{"formula": "Ni2CoFe3", "sg": "P4/mmm", "xc": "r2SCAN meta-GGA", "mean density of states in a window of roughly ±0.2 eV centred on E_F [states/eV per atom]": 0.668, "electron spin polarization in an energy window around E_F [%]": -62.41, "largest local magnetic moment (spin contribution) [μB]": 2.941}
{"formula": "Al3PAsSb", "sg": "P3m1", "xc": "DFT (PBE)", "shear modulus (VRH average) [GPa]": 36.92, "Young's modulus E in the Hill approximation [GPa]": 92.72, "c11 [GPa]": 117.7, "c12 [GPa]": 37.52, "c13 [GPa]": 32.12}
{"formula": "rock-salt ScN", "sg": "Fm-3m", "xc": "DFT (PBEsol)", "compression modulus [GPa]": 215, "lab value": "bulk modulus 221 GPa (powder, synchrotron XRD in a diamond anvil cell to 53.9 GPa)"}
{"formula": "GaAgNi8Zr2", "sg": "R3m", "xc": "DFT (PBE)", "mean density of states in a window of roughly ±0.4 eV centred on E_F [states/eV per atom]": 0.770}
{"formula": "Ti2LaNaO6", "sg": "I-42m", "case": "(001)-plane biaxial strain: -1.2%", "xc": "HSE06 hybrid DFT", "computed smallest valence-to-conduction band gap at the same k-point [eV]": 3.609}
{"formula": "PtHfS4", "sg": "P2/m", "case": "(100)-plane biaxial strain: -1.5%", "xc": "PET-MAD-S 1.6+D3(BJ) (machine-learned potential)", "energy relative to the unstrained structure [meV atom⁻¹]": 3.862, "average in-plane stress (tensile positive) [GPa]": -2.012}
{"formula": "CuCoZr2", "sg": "Pm", "case": "[001] axis strained by +1.5%, remaining dimensions unchanged", "xc": "DFT (PBEsol)", "computed energy band gap [eV]": 0.00}
{"formula": "Ga2Al2N2AsP", "sg": "P2", "case": "+0.5% biaxial strain in the (001) plane", "xc": "r2SCAN meta-GGA", "lattice constant a [Å]": 5.008, "length of lattice vector b [Å]": 5.011, "c-axis length [Å]": 4.995, "ρ [g cm⁻³]": 4.336, "average nearest-neighbor distance [Å]": 2.086, "shortest bond length from P to its first coordination sphere [Å]": 2.301}
{"formula": "NbP", "sg": "I41md", "case": "-3% biaxial strain in the (110) plane", "xc": "DFT (PBE)", "remark": "without LO-TO splitting", "highest optical phonon frequency at Γ [1/cm]": 416, "lab value": "unstrained NbP (non-centrosymmetric body-centred tetragonal (NbAs type), I41md): highest zone-centre phonon 389.2 cm⁻¹ (single crystal, 300 K, polarized micro-Raman)"}
{"formula": "ZrCo6Ge3Si3", "sg": "P-6m2", "case": "at 3 GPa", "xc": "r2SCAN meta-GGA", "computed energy band gap [eV]": 0.00}
{"formula": "CoIrSi2", "sg": "P4/mmm", "xc": "PET-OMat-S (machine-learned potential)", "remark": "doubtful: it relaxed to a cell whose proportions differ from the given one's by over 8%", "lowest zone-center optical phonon frequency (negative if imaginary) [1/cm]": 20.09}
{"formula": "YP", "sg": "Fm-3m", "xc": "DFT (PBEsol)", "ρ [g cm⁻³]": 4.526, "average nearest-neighbor distance [Å]": 2.802, "lattice constant a [Å]": 5.603, "average Y-site bond length (6 nearest neighbors) [Å]": 2.802, "lab value": "density 4.32 g/cm³ (X-ray), a = 5.662 Å (diffraction)"}
{"formula": "Al2GaP2As", "sg": "P3m1", "xc": "DFT (PBE)", "computed energy band gap [eV]": 1.25}
{"formula": "In2Na3F5", "sg": "I4/mmm", "xc": "SevenNet-l3i5 (machine-learned potential)", "lowest zone-center optical phonon frequency (negative if imaginary) [1/cm]": -77.33}
{"formula": "AlIn2Sb3", "sg": "I-4m2", "case": "(001)-plane biaxial strain: +1%", "xc": "PET-OMat-S (machine-learned potential)", "volume [Å³ per atom]": 34.6}
{"formula": "1T-HfS2", "sg": "P-3m1", "case": "+2% axial strain in the [1-100] direction", "xc": "HSE06@PBE", "computed smallest valence-to-conduction band gap at the same k-point [eV]": 2.766}
{"formula": "PbSnS2", "sg": "P4/mmm", "xc": "MACE-MPA-0 (machine-learned potential)", "volume [Å³ per atom]": 26.2}
{"formula": "ordered Cd0.5Zn0.5S", "sg": "P63mc", "case": "ε_biax = +2% in the (10-10) plane, all other strains zero", "xc": "DFT (PBEsol)", "average nearest-neighbor distance [Å]": 2.402, "shortest bond length from S to its first coordination sphere [Å]": 2.347, "longest S–neighbour distance in the first coordination sphere [Å]": 2.555}
{"formula": "ordered W0.5Mo0.5N", "sg": "Pmm2", "case": "+2.25% shear, axes [010] and [100]", "xc": "AM05", "mean density of states in a window of roughly ±0.2 eV centred on E_F [states/eV per atom]": 0.508, "⟨v_F⟩ [10⁵ m/s]": 5.573, "energy relative to the unstrained structure [meV atom⁻¹]": 2.340, "shearing stress [GPa]": 3.203}
{"formula": "NiPtGe2", "sg": "Pmn21", "case": "+1% axial strain in the [001] direction", "xc": "DFT (PBEsol)", "remark": "doubtful: it includes the strain energy of another functional's geometry", "energy relative to the unstrained structure [meV atom⁻¹]": 2.675}
{"formula": "ReTiS2Se2", "sg": "Pm", "xc": "PBE+D3(BJ)", "average Ti-site bond length (6 nearest neighbors) [Å]": 2.472}
{"formula": "Mo2SSe2Te", "sg": "P3m1", "case": "ε_biax = +1.5% in the (0001) plane, all other strains zero", "xc": "DFT-LDA", "hole effective mass (harmonic mean over directions) [m_0]": 0.894}
{"formula": "Ba2SbPO6", "sg": "Fm-3m", "xc": "MACE-MPA-0 (machine-learned potential)", "volume [Å³ per atom]": 13.8}
{"formula": "Sn2Fe5MnGe2", "sg": "Cm", "case": "+3% axial strain in the [100] direction", "xc": "DFT (PBE)", "computed energy band gap [eV]": 0.00}
{"formula": "AlCuPt2", "sg": "P4/mmm", "case": "+3% axial strain in the [110] direction", "xc": "DFT-LDA", "volume [Å³ per atom]": 13.4}
{"formula": "NbHfPb2O6", "sg": "P4/mmm", "case": "-0.5% axial strain in the [001] direction", "xc": "DFT (PBEsol)", "lattice constant a [Å]": 4.084, "c-axis length [Å]": 8.128, "ρ [g cm⁻³]": 9.578, "average nearest-neighbor distance [Å]": 2.193, "shortest bond length from O to its first coordination sphere [Å]": 1.993, "longest O–neighbour distance in the first coordination sphere [Å]": 2.071}
{"formula": "GaAlP2", "sg": "P3m1", "case": "-3% uniaxial strain along [11-20]", "xc": "PBE+D3(BJ)", "volume [Å³ per atom]": 19.9}
{"formula": "CuNiO4", "case": "sheet", "xc": "DFT-LDA", "mean density of states in a window of roughly ±0.2 eV centred on E_F [states/eV per atom]": 0.654, "largest local magnetic moment (spin contribution) [μB]": 0.000}
{"formula": "NaMnAs", "sg": "P4/nmm", "xc": "r2SCAN meta-GGA", "volume [Å³ per atom]": 20.5, "lab value": "volume 20.87 Å³/atom (diffraction)"}
{"formula": "TiPI", "sg": "P3m1", "case": "at 1 GPa", "xc": "DFT-LDA", "volume [Å³ per atom]": 21.7}
{"formula": "NiCoFe2", "sg": "Pmma", "case": "(010)-plane biaxial strain: +1%", "xc": "SevenNet-l3i5 (machine-learned potential)", "energy relative to the unstrained structure [meV atom⁻¹]": 1.234, "average in-plane stress (tensile positive) [GPa]": 1.653}
{"formula": "PbCaZrSnO6", "sg": "F-43m", "xc": "DFT (PBEsol)", "E_form [eV atom⁻¹]": -2.38}